Calculated properties

Q: What does PBEsol give for hexagonal SnFe3 ((0001) biaxial strain, ε_∥ = +2.4%, ε_⊥ = 0) (remark: without LO-TO splitting)?
A: The highest optical phonon frequency at Γ is 247 cm-1.

Task: estimate the LDA result for TaMnFeSn [F-43m] (remark: without LO-TO splitting).
Answer: highest optical phonon frequency at Γ 290 cm-1

Q: What does r2SCAN give for CaAg2GeS4 [I222] (remark: without LO-TO splitting)?
A: The highest optical phonon frequency at Γ is 387 cm-1.

Task: estimate the r2SCAN result for Tl3OI [#221] (remark: without LO-TO splitting).
Answer: highest optical phonon frequency at Γ 50 cm-1

Q: What does rVV10 give for SnZr2Se3S3 [P1] (remark: without LO-TO splitting)?
A: The highest optical phonon frequency at Γ is 307 cm-1.

Task: estimate the PBEsol result for Ba4Mg [I4/m] (remark: without LO-TO splitting).
Answer: highest optical phonon frequency at Γ 160 cm-1

Task: estimate the HSE06 result for Ga2S2Te [#9] (under uniaxial strain of +1.5% in the [100] direction) (remark: without LO-TO splitting).
Answer: highest optical phonon frequency at Γ 391 cm-1

Task: estimate the HSE06 result for cesium cadmium yttrium fluoride (CsCdYF6) [#149] (lattice parameters set to RbCdYF6 values) (remark: without LO-TO splitting).
Answer: highest optical phonon frequency at Γ 462 cm-1

Q: What does HSE06 give for In4NPAs2 [#156] (remark: without LO-TO splitting)?
A: The highest optical phonon frequency at Γ is 512 cm-1.

Task: estimate the PBEsol result for SrMnGe [P4/nmm] (remark: doubtful: the run may have ended in a false, metastable or unconverged electronic or spin state; without LO-TO splitting).
Answer: highest optical phonon frequency at Γ 280 cm-1

Q: What does PET-OMat-S+D3(BJ) (machine-learned potential) give for SrCa2N2 [P-3m1] (remark: without LO-TO splitting)?
A: The highest optical phonon frequency at Γ is 393 cm-1.

Task: estimate the PBEsol result for intermetallic TaNbCo4Al6 [#139] (remark: without LO-TO splitting).
Answer: highest optical phonon frequency at Γ 394 cm-1

Task: estimate the r2SCAN result for intermetallic La3RuZn2 [#123] ((001) biaxial strain, ε_∥ = -2.4%, ε_⊥ = 0) (remark: without LO-TO splitting).
Answer: highest optical phonon frequency at Γ 139 cm-1

Q: What does BEEF-vdW give for β-molybdenum disilicide [#180] (-1.2% equibiaxial strain in (10-10)) (remark: without LO-TO splitting)?
A: The highest optical phonon frequency at Γ is 427 cm-1.
As measured, unstrained MoSi2 (I4/mmm) has a highest zone-centre phonon of 440 cm⁻¹ (Raman scattering).

Q: What does PET-OMat-S (machine-learned potential) give for intermetallic RhCu2Al4 [#65] (remark: without LO-TO splitting)?
A: The highest optical phonon frequency at Γ is 367 cm-1.

Q: What does r2SCAN give for Sr2ZrTiO6 [C2/m] (-1.6% biaxial strain in the (001) plane) (remark: without LO-TO splitting)?
A: The highest optical phonon frequency at Γ is 836 cm-1.

Q: What does r2SCAN+D4 give for magnesium cadmium zinc oxide (MgCdZnO3) [#164] (under uniaxial strain of -2% in the [0001] direction) (remark: without LO-TO splitting)?
A: The highest optical phonon frequency at Γ is 621 cm-1.

Q: What does PBEsol give for Ga5B3As8 [#160] (remark: without LO-TO splitting)?
A: The highest optical phonon frequency at Γ is 631 cm-1.

Task: estimate the PBEsol result for potassium hexafluorotantalate [#225] (remark: without LO-TO splitting).
Answer: highest optical phonon frequency at Γ 688 cm-1

Task: estimate the PET-OMat-S (machine-learned potential) result for intermetallic ZrIrZnIn [#216] (remark: without LO-TO splitting).
Answer: highest optical phonon frequency at Γ 186 cm-1

Task: estimate the HSE06+D3(BJ) result for CuC2N2Te2 [#2] (remark: without LO-TO splitting).
Answer: highest optical phonon frequency at Γ 2249 cm-1

Q: What does HISS give for CsLiGeF6 [P312] (-1.5% biaxial strain in the (0001) plane) (remark: without LO-TO splitting)?
A: The highest optical phonon frequency at Γ is 641 cm-1.

Q: What does PBEsol give for Hg6S2Te3Se [#1] (remark: without LO-TO splitting)?
A: The highest optical phonon frequency at Γ is 249 cm-1.

Q: What does HSE06 give for nickel copper antimonide (NiCuSb2) [#164] (remark: without LO-TO splitting)?
A: The highest optical phonon frequency at Γ is 223 cm-1.

Q: What does BEEF-vdW give for MgHfZn2 [Fm-3m] (remark: without LO-TO splitting)?
A: The highest optical phonon frequency at Γ is 238 cm-1.

Task: estimate the r2SCAN result for palladium selenide (Pd4Se) [#114] (-1% equibiaxial strain in (001)) (remark: without LO-TO splitting).
Answer: highest optical phonon frequency at Γ 223 cm-1

Q: What does PBEsol give for Ga2In2N3Sb [#160] (remark: without LO-TO splitting)?
A: The highest optical phonon frequency at Γ is 603 cm-1.

Q: What does r2SCAN give for TaCuSn [P63/mmc] (remark: without LO-TO splitting)?
A: The highest optical phonon frequency at Γ is 204 cm-1.

Task: estimate the HSE06 result for lithium iridium selenide (LiIrSe2) [#166] (lattice parameters set to LiIrS2 values) (remark: without LO-TO splitting).
Answer: highest optical phonon frequency at Γ 289 cm-1

Q: What does HSE06 give for Ti2GeN [#166] (remark: without LO-TO splitting)?
A: The highest optical phonon frequency at Γ is 623 cm-1.

Q: What does SevenNet-l3i5 (machine-learned potential) give for L21 AlFeCo2 (remark: without LO-TO splitting)?
A: The highest optical phonon frequency at Γ is 278 cm-1.

Q: What does PBEsol give for intermetallic Ba2CoAl [#160] (remark: without LO-TO splitting)?
A: The highest optical phonon frequency at Γ is 289 cm-1.